Simulation summary

At the PET-OMAD-S+D3(BJ) (machine-learned potential) level, SnGeSiN4 in Pm (remark: without LO-TO splitting) shows a highest zone-center phonon of 976 cm⁻¹. At the r2SCAN level, rhombohedral NiF3 in R-3c shows a magnetic moment of 0.25 μB per atom. According to PBE, titanium cobalt nickel silicide (Ti6Co8Ni8Si7) in Fm-3m, cubic has a largest spin moment on one atom of 0.000 μB. According to WC, La2ScAlO6 in P4/mmm has a calculated band gap of 2.87 eV. According to PBE, ZrSi2 in Fddd has a density of states within about 0.2 eV of the Fermi level of 0.323 states/eV per atom. According to revPBE+D3(BJ), ordered BeSe0.25S0.75 in P-43m, cubic has a hole mass (harmonic mean over directions) of 0.426 m_e. At the r2SCAN level, TaNO in C2/m, monoclinic (under biaxial strain of -1.6% in the (001) plane) (remark: doubtful) shows an electron effective mass of 0.81 electron masses. According to LDA, TaSiC2 in Pm (+2% biaxial strain in the (001) plane) has a lattice constant a of 5.768 Å, a lattice constant b of 3.246 Å, a lattice constant c of 12.93 Å, a density of 7.994 g/cm³, a mean distance to the nearest neighbour of 1.931 Å and a shortest distance from Si to its first shell of neighbours of 1.859 Å. At the RPBE level, zinc-blende AlP in F-43m, cubic ((001) biaxial strain, ε_∥ = +2.25%, ε_⊥ = 0) shows a static dielectric constant of 10.7. In the lab, unstrained AlP (F-43m) shows a static permittivity of 9.8 (compilation). At the MACE-MPA-0 (machine-learned potential) level, PbSi5Ge6 in Cm, monoclinic shows a formation energy of 0.10 eV per atom. According to PBEsol, sodium chromium oxide (NaCrO2) in C2/m, monoclinic (under biaxial strain of -4.5% in the (001) plane) has a hole mass (harmonic mean over directions) of 2.156 m_e, a largest spin moment on one atom of 2.572 μB, an energy relative to the unstrained cell of 40.87 meV/atom and a mean in-plane stress, positive in tension of -14.93 GPa. According to PBE0@PBE, cubic CaF2 has a calculated smallest direct gap of 10.60 eV. In the lab, it shows a smallest direct gap of 11.7 eV (fluorite, single crystal, Γ15-Γ1 interband transition, above exciton peak, reflection spectra). At the GFN1-xTB (tight binding) level, InGa2As3 in I-4m2 (+2.4% biaxial strain in the (001) plane, other dimensions held) (remark: without LO-TO splitting) shows a highest zone-center phonon of 219 cm⁻¹. According to PBE, Li2CoRhO4 in C2/m (-1.5% biaxial strain in the (100) plane) has an energy relative to the unstrained cell of 4.704 meV/atom and a mean in-plane stress, positive in tension of -5.522 GPa. At the PBE+D3(BJ) level, beta-BiI in C2/m shows a shortest distance from Bi to another atom of 3.039 Å. According to Stillinger-Weber (force field), cadmium zinc telluride (Cd2ZnTe3) in Cm, monoclinic has a shear modulus (Hill average) of 20.58 GPa, a Young's modulus (Hill average) of 53.78 GPa, a Poisson's ratio (Hill average) of 0.307, a longitudinal speed of sound in a polycrystal of 3.563 km/s, a transverse speed of sound in a polycrystal of 1.880 km/s and an elastic Debye temperature of 197.1 K. According to PBE+D2, β-Si3N4 in P63/m has a formation energy of -1.20 eV per atom. In the lab, it shows a formation enthalpy of -828 kJ/mol (powder, 298.15 K, fluorine combustion calorimetry). At the r2SCAN level, ordered Sn0.5Ge0.5 in I-4m2, tetragonal (under biaxial strain of +2.4% in the (001) plane) shows a volume of 29.6 Å³ per atom. At the r2SCAN level, beta-cristobalite SiO2 in I-42d, tetragonal shows a volume of 14.9 Å³ per atom. Experimentally, SiO2 (P3221) has a volume of 12.54 Å³/atom (diffraction). At the MS2 level, vanadium tungsten oxide (VWO4) in I-4m2, tetragonal shows a calculated band gap of 0.00 eV. At the LDA+U level, α-FeSO4 in Cmcm (-1.2% uniaxial strain along [100]) shows a largest spin moment on one atom of 3.799 μB. In experiments on unstrained FeSO4 (orthorhombic, Cmcm), the ordered moment is 4.1 μB (for Fe, 4.2 K). At the GFN1-xTB (tight binding) level, BN in F-43m (+3% biaxial strain in the (111) plane) shows a volume of 6.2 Å³ per atom. In the lab, unstrained BN (F-43m) shows a volume of 5.91 Å³/atom (diffraction). According to PBE0@PBE, an atomically thin sheet of ordered Hf0.5Zr0.5S2 (isotropic in-plane strain of +3%) has a calculated band gap of 3.28 eV. At the rev-vdW-DF2 level, tetragonal SnO (P4/nmm symmetry prior to optimization) shows a formation energy of -1.45 eV per atom. Experimentally, it has a formation enthalpy of -280.7 kJ/mol (298 K).